Simulation summary

cadmium aluminum sulfide (I41/amd), Se replacing S, 1 in 16; PBEsol; a 7.277 Å; lattice parameter c 10.28 Å; mean distance between the dopant and its 4 nearest neighbours 2.532 Å; atomic volume change ΔΩ/Ω0 1.036 %
Cu3Sn (P63/mmc); PBEsol; electronic density of states near the Fermi level (within about 0.4 eV) 0.277 states/eV per atom
FeNbSe4 (Cm), sheet, 5 layers; r2SCAN+rVV10 (remark: doubtful); computed band gap Eg 0.00 eV
ordered AlTe0.5Se0.5 (P3m1), I replacing Te (site 1 of 2), 1 in 8; r²SCAN; net μ_spin per cell 1 Bohr magnetons; maximum atom-resolved spin moment 0.061 Bohr magnetons
orthorhombic dicalcium stannide, Y replacing Ca (4-fold site), 1 in 16; revPBE; ΔE_sub 0.33 eV
GaAlNP (11-20) (P3m1), 5.2 Å film; r²SCAN; computed band gap Eg 1.50 eV
RuCo3Ni2 (P3m1); PBEsol; a 2.526 Å; lattice parameter c 11.95 Å; density 9.935 g/cm³; mean nearest-neighbour distance 2.443 Å; min. internuclear distance 2.420 Å
ordered Mg0.5Zn0.5SiO3 (Cm); PBEsol; E_f -2.45 eV/atom
TiTaCoAl3 (Amm2); MACE-MPA-0 (machine-learned potential); E_f -0.32 eV/atom
BaRuNiAs2 (I-4m2), neutral Ru vacancy defect, 25-atom cell; r²SCAN; average outward relaxation of the first-neighbor shell around the defect -0.166 Å; largest displacement of a host atom 0.175 Å
Ba2Mg3Hf2Co2 (P2/m); PBE; volume 25.2 Å³ per atom
Au5CuSn6 (C2/m), Ga substituting for Au (site 1 of 3), 1 in 15; PBE+D3; electronic density of states near the Fermi level (within about 0.4 eV) 0.369 states/eV per atom
ordered Hf0.5Ti0.5O2 (010) (P21/m), 7.3 Å film; HSEsol (remark: doubtful: the cells may differ in a second way, such as a distortion that only some of them made, so their differences needn't come from the stated change); computed Eg^dir 5.076 eV
ordered Mg0.5Zn0.5O (11-20) (P3m1), 4.9 Å film; PBE+D3 (remark: doubtful: it includes the strain energy of another functional's geometry); E_surf 1.59 J m⁻²
Al3PAsSb (010) (Cm), 8.2 Å film; HSE06@PBE; computed band gap Eg 1.71 eV
dipotassium pentafluoroaluminate (P4/mmm); PET-MAD-S 1.6 (machine-learned potential); E_f -3.55 eV/atom
TiPtGe2 (Pmn21), (100) surface, 7.4 Å film; PET-MAD-S 1.6 (machine-learned potential); E_surf 1.40 J m⁻²
TiMo2 (Fmmm), (010) surface, 9.1 Å film; PBE; electronic density of states near the Fermi level (within about 0.2 eV) 1.098 states/eV per atom
ordered InGa0.5Al0.5O3 (Cm), neutral O vacancy defect (site 1 of 6), 30-atom cell, from the pure elements; PBEsol; defect formation enthalpy ΔHf 3.72 eV
rutile HfO2 (P42/mnm), (001) surface, 8.0 Å film; RPBE (remark: doubtful: it includes the strain energy of another functional's geometry); E_surf 1.85 J m⁻²
MnVO4 (Cmmm), (100) surface, 12.6 Å film; PBEsol; net spin moment 0.56 μB per atom
Zr3CN2 (Fmmm); WC; electronic density of states near the Fermi level (within about 0.4 eV) 0.259 states/eV per atom
lead monosulfide (I4/mmm), neutral S vacancy defect, under +2.25% of biaxial strain in the (001) plane, 32-atom cell, Pb-rich; PET-OMat-S (machine-learned potential); defect formation enthalpy ΔHf 1.17 eV
beta-molybdenum digermanide (001) (I4/mmm), 16.4 Å film; rSCAN; electronic density of states near the Fermi level (within about 0.2 eV) 0.372 states/eV per atom
ordered Hf0.25Ti0.75O2 (Immm); MACE-MPA-0+D3(BJ) (machine-learned potential) (remark: doubtful: the cell and its end members may not have kept one structure); ΔH_mix relative to TiO2 (P42/mnm) and HfO2 (P42/mnm) 17.66 meV per atom
ordered Sn0.5Si0.5O2 (P2), Sb replacing Sn (site 2 of 2), 1 in 6; PBE; a 5.310 Å; unit-cell parameter b 5.656 Å; lattice parameter c 9.879 Å; mean distance between the dopant and its 4 nearest neighbours 1.985 Å; atomic volume change ΔΩ/Ω0 -0.668 %
Hf2Se3S (Cm); r2SCAN+rVV10 (remark: doubtful); conduction-band effective mass 0.47 m_e
ordered W0.5Mo0.5SSe (P3m1), neutral antisite W on the Se sublattice (next to 3 Mo), 24-atom cell; rev-vdW-DF2; computed widest band gap in the vicinity of the Fermi level 0.272 eV; computed E_gap (HOMO-LUMO) 0.020 eV [expt.: W0.5Mo0.5SSe (alloy, P63/mmc): optical gap = 1.74 eV (nanostructure, UV-Vis absorbance)]
zinc-blende mercury(II) telluride (110), 11.8 Å film; LDA (remark: doubtful: it includes the strain energy of another functional's geometry); E_surf 0.26 J m⁻²
Janus PtSSe (P3m1), ultrathin sheet, 2 layers; LDA (remark: doubtful); E_vac − E_CBM 5.58 eV
LiAg2 (P-3m1); PBE; electronic density of states near the Fermi level (within about 0.4 eV) 0.278 states/eV per atom
TiSi (Cmmm), (010) surface, 16.7 Å film; PBE; electron work function 3.57 eV